GLLB-SC gives Pb6Hg2S3Se5 (Pm) a calculated direct band gap of 1.730 eV.
HSE06@PBE gives Cs2AgSbCl6 double perovskite (Fm-3m) (-1% biaxial strain in the (110) plane) a calculated direct band gap of 3.284 eV.
DFT (r2SCAN) predicts that rhombohedral KNbO₃ (R3m, #160) has a calculated direct band gap of 3.777 eV.
PBEsol0 gives ordered In₀.₂₅Ga₀.₇₅N (Pm, #6) a calculated direct band gap of 2.611 eV. In experiments on In0.25Ga0.75N (alloy, wurtzite, P63mc), the band gap is 2.71 eV (film, spectroscopic ellipsometry).
DFT (LDA) gives 2H-GaP a calculated direct band gap of 1.290 eV. Measurements on GaP (wurtzite, P63mc) find a band gap of 2.13 eV (nanostructure, 4 K).
WC predicts that MgCdInGa₃O₈ (R3m, #160) has a calculated direct band gap of 1.915 eV.
DFT (PBE) predicts that La₄N₂O₃ (P6̄m2, #187) (remark: doubtful: the gap is so narrow that the bands may be crossed or inverted) has a calculated direct band gap of 0.079 eV.
GW (G₀W₀@LDA) gives ordered Sn₀.₅Si₀.₅O₂ (Cmmm, #65) a calculated direct band gap of 4.330 eV.
DFT (LDA) predicts that HfSnSSe₃ (P3m1, #156) has a calculated direct band gap of 1.046 eV.
vdW-DF2 predicts that W₂MoO₉ (Cmmm, #65) (+1.5% uniaxial strain along [010]) has a calculated direct band gap of 0.937 eV.
hybrid DFT (HSE06) predicts that H₄CoO₂BrCl (Cm, #8) (spins alternating (010) planes) has a calculated direct band gap of 4.310 eV and a largest atomic spin magnetic moment of 2.706 μB.
PBE+D3(BJ) gives Al2PAs (Cm) (on the lattice of Ga2PAs) a calculated direct band gap of 1.760 eV.
HSE06@PBE gives orthorhombic ZnSiN2 (Pna21) a calculated direct band gap of 5.199 eV.
r2SCAN+D3(BJ) predicts that AlB₃N₄ (Imm2, #44) (at 2 GPa) has a calculated direct band gap of 3.283 eV.
DFT (LDA) gives BaPbSn₂O₆ (P4/mmm, #123) a calculated direct band gap of 1.645 eV.
DFT (PBEsol) gives Cd₇S₄Se₃ (R3m, #160) a calculated direct band gap of 0.583 eV.